Simulation summary

When Na3Ag2F5 (space group I4/mmm) is calculated with DFT (PBE), the atomic volume is 14.4 Å³ per atom.

We ran DFT (PBE) on BaSrHf2S6 (space group P-6m2) and found that its atomic volume is 25.1 Å³ per atom.

When AlCu (space group Pmmn) ((010)-plane biaxial strain: +2.4%) is calculated with PET-MAD-S 1.6 (machine-learned potential), the atomic volume is 13.5 Å³ per atom. As measured, unstrained AlCu (C2/m) has a volume of 14.03 Å³/atom (diffraction).

When NaScSTe (space group P2/m) (67% unlike-species pairs, Pm ordering) is calculated with PET-OMAD-S (machine-learned potential), the atomic volume is 22.1 Å³ per atom.

We ran DFT (PBEsol) on HfNb3Si4 (space group Pmmm) (P = 12 GPa) and found that its atomic volume is 14.8 Å³ per atom.

When Ge3SnO8 (space group C2/m) is calculated with CHGNet 0.3.0 (machine-learned potential), the atomic volume is 10.4 Å³ per atom.

When SrZn2Ge2 (space group I4/mmm) (under uniaxial strain of +2% in the [100] direction) is calculated with DFT (PBEsol), the atomic volume is 20.0 Å³ per atom.

When GeS2 (space group Ibam) (+1.2% biaxial strain in the (001) plane) is calculated with r2SCAN+D3(BJ), the atomic volume is 26.5 Å³ per atom. Experimentally, unstrained GeS2 (I-42d) has a volume of 22.88 Å³/atom (diffraction).

We ran DFT (PBEsol) on ZrTa4W3C8 (space group R3m) (-0.8% biaxial strain in the (0001) plane) and found that its atomic volume is 10.8 Å³ per atom.

When CsBa2Br5 (space group I4/mcm) is calculated with PET-OMAD-S (machine-learned potential), the atomic volume is 36.6 Å³ per atom. As measured, CsBa2Br5 (P21/c) has a volume of 37.36 Å³/atom (diffraction).

We ran DFT (PBEsol) on CdZnSSe (space group Pmm2) (+2.4% uniaxial strain along [010]) and found that its atomic volume is 23.7 Å³ per atom.

We ran DFT (PBEsol) on NaLiSe2 (space group P-6m2) and found that its atomic volume is 21.9 Å³ per atom.

When hcp Cu ((0001)-plane biaxial strain: +1%) is calculated with DFT (PBEsol), the atomic volume is 11.5 Å³ per atom. When unstrained Cu (Fm-3m) is measured, the volume is 11.79 Å³/atom (293 K, diffraction).

We ran PET-OMat-S (machine-learned potential) on AgNi2Sb (space group R-3m) (at 4.5 GPa) and found that its atomic volume is 14.8 Å³ per atom.

We ran GFN1-xTB (tight binding) on SnSi2Ge3 (space group P3m1) (under uniaxial strain of -0.5% in the [1-100] direction) and found that its atomic volume is 24.8 Å³ per atom.

We ran DFT-LDA on LiCuS2 (space group Pnnm) and found that its atomic volume is 15.0 Å³ per atom.

When TiGe (space group F-43m) is calculated with PET-MAD-S 1.6 (machine-learned potential), the atomic volume is 24.5 Å³ per atom.

We ran DFT (PBE) on Mg3N2O8 (space group P2_1/c) (under uniaxial strain of +2% in the [001] direction) and found that its atomic volume is 11.1 Å³ per atom.

When MoVN2 (space group P4/mmm) (P = 5 GPa) is calculated with DFT (PBEsol), the atomic volume is 9.1 Å³ per atom.

We ran PBE+D3(BJ) on NbMo2PtS8 (space group P-6m2) and found that its atomic volume is 17.9 Å³ per atom.

When Ni4SiGe3 (space group Pmn2_1) (under uniaxial strain of -1.5% in the [001] direction) is calculated with PET-OMat-S (machine-learned potential), the atomic volume is 13.2 Å³ per atom.

When vacancy-ordered double perovskite Cs2SnCl6 (under uniaxial strain of +1.6% in the [001] direction) is calculated with DFT-LDA, the atomic volume is 28.1 Å³ per atom. When unstrained Cs2SnCl6 (Fm-3m) is measured, the volume is 30.77 Å³/atom (diffraction).

We ran DFT (PBE) on Rb6SbPTe8 (space group Amm2) and found that its atomic volume is 44.7 Å³ per atom.

When Si3Ge5 (space group Pm) is calculated with GFN1-xTB (tight binding), the atomic volume is 23.4 Å³ per atom.